First-principles data

3R-GaSe, start: r²SCAN by GW (G0W0 from r2SCAN) => computed band gap 2.10 eV; vs experiment: band gap = 2.0 eV
Cu₂PdO₄ (I4₁/a) by r2SCAN+U => computed band gap 0.00 eV
In₂WO₆ (P321) by r2SCAN => computed band gap 3.21 eV
Y₅Ga₂Pb₁₃ (Pmm2) by r2SCAN => computed band gap 0.00 eV